MoPt$_{2}$Au (P4/mmm, tetragonal) by LDA → mean density of states in a window of roughly ±0.2 eV centred on E$_{F}$ 0.616 states/eV per atom, ⟨v$_{F}$⟩ 4.962 10⁵ m/s
RhAlF6 (R-3) by r²SCAN → crystal density 4.555 g/cm3, average distance from each atom to its closest neighbor 1.829 Å, a 4.850 Å, lattice constant c 13.09 Å, ⟨d⟩ from the Rh site to its 6 NNs 1.981 Å
La$_{2}$ScInO$_{6}$ (R$\bar{3}$, rhombohedral) by SCAN → theoretical bandgap 4.9 eV
Li2Ga (Cmcm), +1% uniaxial strain along [010] by HSE06 → volume 15 Å3/atom; vs experimental value: unstrained Li2Ga (Cmcm): volume 15.83 Å³/atom (diffraction)